Calculated properties

Calculations on rock-salt zirconium nitride (space group Fm3̄m) with DFT (LDA) yield a density of states within about 0.2 eV of the Fermi level of 0.321 states/eV per atom and a mean Fermi velocity of 10.51 10⁵ m/s.

With DFT (PBE), we obtain for cubic Co4 Ti1 W1 (space group F4̄3m) a density of states within about 0.2 eV of the Fermi level of 1.596 states/eV per atom, a spin polarisation near the Fermi level of -15.72 % and a largest spin moment on one atom of 0.413 μB.

Calculations on orthorhombic O5 Ta1 W1 (space group Amm2) ((100) biaxial strain, ε∥ = +4.5%, ε⊥ = 0) with DFT (PBEsol) yield a density of states within about 0.2 eV of the Fermi level of 0.366 states/eV per atom, an energy relative to the unstrained cell of 80.18 meV/atom and a mean in-plane stress, positive in tension of 18.36 GPa.

With rev-vdW-DF2, we obtain for hexagonal Mo1 Re1 S2 Se2 (space group P6̄m2) a density of states within about 0.2 eV of the Fermi level of 0.508 states/eV per atom.

Calculations on monoclinic Ge1 Ir3 Pt1 Si3 (space group Pm) (+1.6% uniaxial strain parallel to [010]) with DFT (PBE) yield a density of states within about 0.2 eV of the Fermi level of 0.296 states/eV per atom.

Calculations on orthorhombic Ag4 In2 Sb1 Sn1 (space group Pmm2) (under 3 GPa pressure) with PBE+D3 yield a density of states within about 0.2 eV of the Fermi level of 0.379 states/eV per atom.

With DFT (PBEsol), we obtain for tetragonal Au2 Sn1 Te4 Zn1 (space group I4̄2m) a density of states within about 0.2 eV of the Fermi level of 0.198 states/eV per atom.

With DFT (r2SCAN), we obtain for monoclinic Ge2 Pd5 Si3 (space group C2/m) a density of states within about 0.2 eV of the Fermi level of 0.328 states/eV per atom.

Calculations on hexagonal Cd1 Hf5 (space group P6̄2m) with DFT (LDA) yield a density of states within about 0.2 eV of the Fermi level of 0.805 states/eV per atom.

Calculations on C3Si7 (space group R3m) with DFT (PBEsol) yield a density of states within about 0.2 eV of the Fermi level of 0.241 states/eV per atom.

Calculations on tetragonal Ge1 La2 O6 Pb1 (space group P4/mmm) with DFT (PBEsol) (remark: doubtful) yield a density of states within about 0.2 eV of the Fermi level of 0.533 states/eV per atom.

Calculations on double perovskite La₂CrFeO₆ (space group R3̄) (-3% uniaxial strain parallel to [0001]) with AM05 (remark: not the ground state) yield a density of states within about 0.2 eV of the Fermi level of 0.664 states/eV per atom, a spin polarisation near the Fermi level of 14.99 % and a largest spin moment on one atom of 3.793 μB.

Calculations on WVSi2 (space group Pmc21) (on the lattice of WTiSi2) with DFT (PBEsol) yield a density of states within about 0.2 eV of the Fermi level of 0.726 states/eV per atom, a spin polarisation near the Fermi level of -3.20 % and a largest spin moment on one atom of 0.562 μB.

With DFT (LDA), we obtain for tetragonal B1 C1 La1 (space group I4mm) a density of states within about 0.2 eV of the Fermi level of 0.579 states/eV per atom and a mean Fermi velocity of 3.165 10⁵ m/s.

Calculations on VHfSiN (space group R3m) with optB88-vdW yield a density of states within about 0.2 eV of the Fermi level of 0.619 states/eV per atom and a mean Fermi velocity of 3.279 10⁵ m/s.

With RPBE, we obtain for orthorhombic Ir1 O4 Ti1 (space group Cmmm) (applied [010]–[100] shear of +3.6%) a density of states within about 0.2 eV of the Fermi level of 0.397 states/eV per atom.

Calculations on trigonal Co7 Fe2 Pt1 (space group P3m1) with DFT (PBEsol) yield a density of states within about 0.2 eV of the Fermi level of 1.062 states/eV per atom, a spin polarisation near the Fermi level of -65.38 % and a largest spin moment on one atom of 2.486 μB.

Calculations on trigonal Mo1 Se3 Ta1 Te1 (space group P3m1) with PBE+D3(BJ) yield a density of states within about 0.2 eV of the Fermi level of 0.640 states/eV per atom.

With DFT (LDA), we obtain for cubic Co (cobalt) (space group Im3̄m) a density of states within about 0.2 eV of the Fermi level of 1.545 states/eV per atom, a mean Fermi velocity of 2.951 10⁵ m/s, a spin polarisation near the Fermi level of -80.10 % and a largest spin moment on one atom of 1.645 μB. In the lab, Co (Im-3m) shows an ordered moment of 1.7 μB (film, for Co).

With DFT (r2SCAN), we obtain for Ti2SiGe (space group Pmmm) (+1% biaxial strain in the (001) plane, other dimensions held) a density of states within about 0.2 eV of the Fermi level of 0.537 states/eV per atom.

With DFT (PBE), we obtain for orthorhombic Si4 Ti1 W2 Zr1 (space group Pmm2) (biaxially strained by +0.5% in the (100) plane) a density of states within about 0.2 eV of the Fermi level of 0.459 states/eV per atom, an energy relative to the unstrained cell of 0.762 meV/atom and a mean in-plane stress, positive in tension of 1.468 GPa.

With SCAN, we obtain for cubic Co4 Mo1 Ta1 (space group F4̄3m) a density of states within about 0.2 eV of the Fermi level of 1.599 states/eV per atom.

Calculations on hexagonal Cd2 Se1 Te1 (space group P6̄m2) with DFT (r2SCAN) yield a density of states within about 0.2 eV of the Fermi level of 0.091 states/eV per atom.

Calculations on Fe3CoNi2 (space group P3m1) with MS2 yield a density of states within about 0.2 eV of the Fermi level of 0.813 states/eV per atom, a spin polarisation near the Fermi level of -26.02 % and a largest spin moment on one atom of 2.494 μB.

Calculations on cubic Ge1 Li3 (space group Fm3̄m) with WC yield a density of states within about 0.2 eV of the Fermi level of 0.325 states/eV per atom and a mean Fermi velocity of 7.619 10⁵ m/s.

Calculations on alpha-nickel(II) sulfide (-1% uniaxial strain parallel to [11̄00]) with DFT (LDA) yield a density of states within about 0.2 eV of the Fermi level of 0.599 states/eV per atom, an energy relative to the unstrained cell of 0.320 meV/atom and a uniaxial stress, positive in tension of -0.976 GPa.

With DFT (PBEsol), we obtain for an atomically thin sheet of Nb1 S2 Te2 Zr1 (biaxially strained in plane by -1.2%) a density of states within about 0.2 eV of the Fermi level of 0.520 states/eV per atom, an energy relative to the unstrained cell of 2.817 meV/atom and a mean in-plane stress, positive in tension of -1.022 N/m.

With rSCAN, we obtain for anti-rutile dititanium nitride (biaxially strained by -0.8% in the (001) plane) a density of states within about 0.2 eV of the Fermi level of 0.459 states/eV per atom.

With TPSS, we obtain for Si4C (space group C2/m) (at 9 GPa) a density of states within about 0.2 eV of the Fermi level of 0.090 states/eV per atom.

With DFT (PBE), we obtain for hexagonal MnTe (manganese telluride) (space group P6₃/mmc) (remark: doubtful) a density of states within about 0.2 eV of the Fermi level of 0.206 states/eV per atom.

With vdW-DF2, we obtain for hexagonal Mo1 N3 Ta2 (space group P6̄) a density of states within about 0.2 eV of the Fermi level of 0.484 states/eV per atom.

With DFT (PBEsol), we obtain for tetragonal Co2 P2 Sr1 (space group I4/mmm) a density of states within about 0.2 eV of the Fermi level of 0.717 states/eV per atom, a spin polarisation near the Fermi level of 27.90 % and a largest spin moment on one atom of 0.313 μB.